Simulation summary

We ran optB88-vdW on CdZnH2F2 (Cmmm) (at 10 GPa) and found that its computed bandgap energy is 0.84 eV.
We ran rev-vdW-DF2 on Sn$_{5}$Zn$_{3}$O$_{8}$ (P4mm, No. 99) and found that its computed bandgap energy is 0.00 eV.
We ran HSE06@PBE on WMo3S4Se4 (Pm) (+2% biaxial strain in the (001) plane) and found that its computed bandgap energy is 0.96 eV.
When B2 CoAl (at p = 5 GPa) is calculated with DFT-r2SCAN, the computed bandgap energy is 0.00 eV. When CoAl (Pm-3m) at ambient pressure is measured, the band gap is 0 eV (metallic, no gap).
We ran DFT-r2SCAN on ordered Sc$_{0.5}$Al$_{0.5}$N (R$\bar{3}$m, No. 166) and found that its computed bandgap energy is 1.18 eV.
We ran r2SCAN+rVV10 on CoPt$_{3}$GeSi$_{3}$ (Pm, No. 6) and found that its computed bandgap energy is 0.00 eV.
We ran PBE0@PBE on SnS$_{2}$ (Fd$\bar{3}$m, No. 227) (ε_[111] = -0.8%, uniaxial) and found that its computed bandgap energy is 2.63 eV. In experiments on unstrained SnS2 (P-3m1), the band gap is 2.28 eV (single crystal, 300 K, indirect, XPS and IPES).
When ordered AlTe$_{0.5}$Se$_{0.5}$ (P$\bar{6}$m2, No. 187) is calculated with PBEsol+D3, the computed bandgap energy is 0.67 eV.
We ran DFT-HSE06 on RbCuTiN$_{2}$ (P$\bar{4}$m2, No. 115) (biaxial ε$_{∥}$ = +1.6%, (110) plane) and found that its computed bandgap energy is 1.73 eV.
When ordered Ga$_{0.5}$Al$_{0.5}$N (Cm, No. 8) is calculated with PBE0@PBE, the computed bandgap energy is 5.01 eV.
When a sheet of InGaS2 (+0.5% biaxial strain in its plane) is calculated with DFT-r2SCAN, the computed bandgap energy is 2.26 eV.
We ran DFT-PBE on EuIr$_{2}$Ge$_{2}$ (I4/mmm, No. 139) and found that its computed bandgap energy is 0.00 eV.
We ran optB88-vdW on Sn$_{5}$S$_{2}$SeTe$_{2}$ (I4mm, No. 107) (fixed Pb$_{5}$S$_{2}$SeTe$_{2}$ cell) and found that its computed bandgap energy is 0.49 eV.
When PdAs$_{2}$ (I4/mmm, No. 139) (biaxial ε$_{∥}$ = +2.4%, (001) plane) is calculated with LDA (VWN), the computed bandgap energy is 0.00 eV.
We ran HSE03 on Ba2BiNbO6 (P4/mmm) (at 7.5 GPa) and found that its computed bandgap energy is 0.00 eV. Experimentally, Ba2BiNbO6 (double perovskite, R-3) has a band gap of 2.8 eV (film, 300 K, UV-vis-NIR absorption).
When Sc$_{2}$InAlN$_{4}$ (Pmmm, No. 47) (at p = 20 GPa) is calculated with GW (G0W0 from PBE), the computed bandgap energy is 1.78 eV.
We ran HSE06@PBE on B20 RuSi (remark: doubtful: the step to a band edge, which was taken from another method's bands, may not hold here) and found that its computed bandgap energy is 0.32 eV. When it is measured, the band gap is 0.26 eV (electrical transport).
We ran DFT-HSE06 on ordered Zr$_{0.5}$Hf$_{0.5}$O$_{2}$ (P2$_{1}$/c, No. 14) and found that its computed bandgap energy is 5.41 eV.
When CdHgZn2S4 (Cm) (at 3 GPa) is calculated with DFT-r2SCAN, the computed bandgap energy is 1.37 eV.
When ordered Sc$_{0.5}$In$_{0.5}$N (P4/mmm, No. 123) (ε_[001] = +1.5%, uniaxial) is calculated with GW (G0W0 from LDA), the computed bandgap energy is 1.30 eV.
When HfMoN$_{2}$ (P$\bar{3}$m1, No. 164) is calculated with PBE+SOC, the computed bandgap energy is 0.00 eV.
When Ca$_{2}$OF$_{2}$ (Cmmm, No. 65) is calculated with HSE06@PBE, the computed bandgap energy is 4.78 eV.
When CsPbBr$_{2}$Cl (P4/mmm, No. 123) (biaxial ε$_{∥}$ = -1%, (110) plane) is calculated with GW (G0W0 from PBE), the computed bandgap energy is 2.17 eV. Measurements on unstrained CsPbBr2Cl (alloy, Pnma) find a band gap of 2.59 eV.
We ran DFT-PBEsol on RuPdNiSi$_{6}$ (I4mm, No. 107) and found that its computed bandgap energy is 0.00 eV.
We ran DFT-PBE on BeCdO$_{2}$ (P3m1, No. 156) and found that its computed bandgap energy is 0.78 eV.
We ran r2SCAN+D3(BJ)-ATM on a 2D form of SnSeTe (remark: doubtful: so small a gap may close between the k-points) and found that its computed bandgap energy is 0.09 eV.
We ran DFT-PBE on wurtzite MgTe (P6$_{3}$mc, No. 186) and found that its computed bandgap energy is 2.39 eV. Measurements on MgTe (P63mc) find a band gap of 3.49 eV (β, wurtzite, direct).
We ran DFT-PBE on La$_{2}$Au$_{2}$GeIn (P3m1, No. 156) (ε_[1$\bar{1}$00] = +3%, uniaxial) and found that its computed bandgap energy is 0.00 eV.
We ran DFT-PBE on Cs$_{2}$SnI$_{6}$ (Fm$\bar{3}$m, No. 225) (ε_[111] = -1%, uniaxial) and found that its computed bandgap energy is 0.25 eV.
We ran GFN1-xTB (tight binding) on ordered ZrSe$_{1.5}$S$_{0.5}$ (Cm, No. 8) (remark: doubtful: it relaxed to a cell whose proportions differ from the given one's by over 8%) and found that its computed bandgap energy is 0.10 eV.
We ran rev-vdW-DF2 on alpha-SnSe (remark: doubtful: the k-points may have missed a band edge, or a crossing of bands) and found that its computed bandgap energy is 0.62 eV. Experimentally, it has a band gap of 0.9 eV (orthorhombic).
We ran HSEsol on cubic K$_{2}$SiF$_{6}$ (ε_[111] = +1.5%, uniaxial) and found that its computed bandgap energy is 9.71 eV. Experimentally, unstrained K2SiF6 (Fm-3m) has an optical gap of 9.6 eV (powder, 7.3 K, exciton peak in synchrotron VUV luminescence excitation spectrum).